First-principles data

According to GGA-PBEsol, K2TeI2Br2 (Fmmm) has a bulk modulus of 11 GPa.
According to r²SCAN, the monoclinic BaCoTe₂O₈ (100) surface (C2/m, #12) (film thickness 12.7 Å) has a maximum local spin moment of 2.598 μB.
At the r²SCAN level, Sc2ZrAlSi (P4/mmm) shows a stiffness matrix element C33 of 233.2 GPa, a stiffness matrix element C44 of 30.63 GPa, an isotropic Poisson ratio (VRH) of 0.229, a polycrystalline longitudinal sound velocity of 6.568 km/s, a transverse sound velocity v$_t$ of the polycrystalline aggregate of 3.893 km/s and an elastic-constant Debye temperature T$_D$ of 444.9 K.
According to r²SCAN, a neutral Nb vacancy in NbIn (I4/mmm) (24-atom cell, Nb-rich) has a formation energy E$_f$ of 1.65 eV.
At the r²SCAN level, Ba$_2$CdP$_2$ (Cmc2$_1$, No. 36) shows an atomic volume of 30.8 Å^3/atom.
According to GGA-PBEsol, Sn4Hg2Se2STe3 (Pm) has an optical absorption threshold at 10 per micron of 0.953 eV, a reflectance R at λ = 589 nm of 52.49 %, a refractive index at 589 nm of 4.111, an imaginary part of the refractive index at 589 nm of 2.914, a refractive index at 193 nm of 1.325 and an imaginary part of the refractive index at 193 nm of 1.923.
At the HSE level, the neutral nickel self-interstitial in PdNiIn$_4$ (Fmmm, No. 69) (supercell of 24 atoms) shows an average DOS within approximately ±0.4 eV of the Fermi level of 0.332 states/eV per atom.
According to r²SCAN, Zr$_3$O (R$\bar{3}$c, No. 167) has an atomic volume of 18.0 Å^3/atom. Experimentally, it has a volume of 17.83 Å³/atom (diffraction).